DFT results

Y3Ni2Ag in P4/mmm
functional: r²SCAN
shortest Y–Ni distance: 2.91 Å
shortest Y–Ag distance: 3.13 Å

K2CN4O5 in P2_1/c, No. 14
functional: HSE
theoretical band gap: 4.33 eV

Fr4NaCl5 in R-3m, No. 166
functional: r²SCAN+rVV10
effective mass of holes in the a–b plane: 27 m_0
hole effective mass along [001]: 22 m_0

Ag5Zn in R32, No. 155
functional: r²SCAN
ρ × λ (worst axis): 10.2 ×10⁻¹⁶ Ω m²

Ba2Pt6SnP in C2/m, No. 12
functional: r²SCAN
average Ba Bader charge: 1.38 e
average Pt Bader charge: -0.59 e
average Sn Bader charge: 0.66 e
average P Bader charge: 0.15 e

CaNiPN in P4/nmm, No. 129
functional: r²SCAN
remark: metallic, and in good metals electrons carry most of the heat
electronic contribution to the thermal conductivity at 300 K (Wiedemann–Franz law): 25 W m⁻¹ K⁻¹
B/G ratio: 1.80
longitudinal sound velocity v_L: 7.17 km s⁻¹
v_t: 4.05 km s⁻¹
v_m: 4.50 km s⁻¹
characteristic Debye temperature Θ: 564 K
minimum lattice contribution to the thermal conductivity: 1.5 W m⁻¹ K⁻¹

SrGa5 in I4/mmm, No. 139
functional: r²SCAN
ratio of absorption cross-section to particle volume for a small sphere suspended in water at wavelengths of 400 to 700 nm: 11 μm²/μm³
ratio of absorption cross-section to particle volume for a small sphere suspended in water at wavelengths of 700 to 1350 nm: 4.0 μm²/μm³

AgAuTe2Se2 in P2/c, No. 13
functional: r²SCAN+rVV10
plasma frequency ω_p: 0.83 eV
√⟨v_F²⟩: 3.74 ×10⁵ m/s
figure of merit ρ_0λ: 279 ×10⁻¹⁶ Ω m²
minimum plasma frequency: 0.70 eV
plasma frequency along the direction where it is highest: 0.96 eV
product of resistivity and electron mean free path along the most favourable axis: 216 ×10⁻¹⁶ Ω m²

C6H8Cl2N2Pd in P2/c, No. 13
functional: r²SCAN+rVV10
cell volume per atom: 11.2 A^3/atom
experiment: volume = 11.60 Å³/atom (296 K, diffraction)

Mg5InSn6 in Immm, No. 71
functional: r²SCAN
formation enthalpy: -0.04 eV atom⁻¹

MgAgGa14 in P4/mmm
functional: r²SCAN
plasma frequency ω_p: 8.22 eV
√⟨v_F²⟩: 12.1 ×10⁵ m/s
figure of merit ρ_0λ: 9.38 ×10⁻¹⁶ Ω m²
minimum plasma frequency: 7.56 eV
plasma frequency along the direction where it is highest: 8.54 eV
product of resistivity and electron mean free path along the most favourable axis: 8.83 ×10⁻¹⁶ Ω m²

ordered Hf0.5Ti0.5Zn in Fm-3m, No. 225
functional: r²SCAN
net spin moment: 0.00 μ_B/atom